Crystal & Space group & Functional & V/N [Å³ per atom] & experiment \\
\hline
cryolite-type potassium hexafluoroyttrate & P2$_1$/c & SCAN & 18.2 & - \\
B1 potassium hydride & - & AM05 & 23.0 & volume 23.15 Å³/atom (diffraction) \\
CsCl-type IrZr & - & r²SCAN+D4 & 17.7 & volume 18.26 Å³/atom (diffraction) \\
thallium lead telluride Tl$_4$PbTe$_3$ & I4/mcm & rVV10 & 34.3 & volume 31.96 Å³/atom (diffraction) \\
Ru-Ga compound RuGa$_2$ & Fddd & PET-OMATPES (a learned potential that was trained on r²SCAN), at its own relaxed structure and not DFT's & 14.0 & - \\
thorium oxide telluride & P4/nmm & HSE06+D3 & 20.6 & volume 21.27 Å³/atom (100 K, diffraction) \\
α-NbO2 & I41/a & revPBE & 12.2 & volume 11.69 Å³/atom (diffraction) \\
Pd-Zr-Ga compound Pd$_2$ZrGa & Fm$\bar{3}$m & RPBE & 17.2 & - \\
C16 Zr2Ni & I4/mcm & HSEsol & 17.8 & volume 18.47 Å³/atom (diffraction) \\
α-indium monochloride & - & PBE+D3 & 28.7 & volume 29.56 Å³/atom (diffraction) \\
europium gold antimonide EuAuSb & P6$_3$/mmc & LDA & 24.4 & volume 26.70 Å³/atom (diffraction) \\
Ni3Ti-type Pd$_3$Zr & - & optB88-vdW & 16.3 & volume 15.74 Å³/atom (diffraction) \\
CA2 & C2/c & AM05 & 12.5 & volume 12.43 Å³/atom (diffraction) \\
lutecium & P6$_3$/mmc & vdW-DF2 & 30.1 & volume 29.69 Å³/atom (diffraction) \\
TaPt3 & P21/m & rVV10 & 16.4 & volume 15.35 Å³/atom (diffraction) \\
CsInTe2 & C2/c & B3LYP & 47.7 & volume 42.56 Å³/atom (293 K, diffraction) \\
cubic spinel zinc gallium oxide & - & GGA-PBEsol & 10.4 & - \\
rock-salt ThN & Fm-3m & rev-vdW-DF2 & 17.1 & volume 17.07 Å³/atom (diffraction) \\
Ti2GeC MAX phase & P63/mmc & vdW-DF3-opt2 & 13.2 & - \\
ruthenium metal & - & PBE+D3 & 13.4 & volume 13.55 Å³/atom (diffraction) \\
cubic CaZrO3 & Pm-3m & r²SCAN0 & 13.7 & volume 12.99 Å³/atom (diffraction) \\
barium neodymium copper oxide BaNd$_2$CuO$_5$ & P4/mbm & B3LYP & 15.1 & volume 14.49 Å³/atom (diffraction) \\
orthorhombic SiSe2 & Ibam & BEEF-vdW & 33.1 & volume 28.28 Å³/atom (diffraction) \\
wolframite-type manganese(II) molybdate & - & GGA-PBE & 11.3 & MnMoO4 (C2/m): volume 14.23 Å³/atom (diffraction) \\
Cs2Ag2TiS4 & P42/mcm & rev-vdW-DF2 & 27.3 & volume 27.35 Å³/atom (153 K, diffraction) \\
LuPd3 & Pm-3m & MACE-MPA-0 (a learned potential that was trained on PBE), at its own relaxed structure and not DFT's & 17.4 & volume 16.35 Å³/atom (diffraction) \\
diamond cubic Si & Fd-3m & revTPSS & 20.1 & volume 20.02 Å³/atom (300 K, diffraction) \\
Ca2AlNbO6 & P21/c & r²SCAN0 & 10.9 & - \\
antifluorite diberyllium boride & Fm$\bar{3}$m & r²SCAN & 8.0 & volume 8.49 Å³/atom (diffraction) \\
NaCl-type indium(II) telluride & - & optB88-vdW & 31.1 & volume 29.22 Å³/atom (diffraction) \\
AlNb$_2$C MAX phase & - & r²SCAN & 14.5 & - \\
cesium cadmium tin selenide Cs$_2$CdSn$_3$Se$_8$ & P2$_1$2$_1$2$_1$ & r²SCAN+D4 & 34.2 & volume 33.44 Å³/atom (293 K, diffraction) \\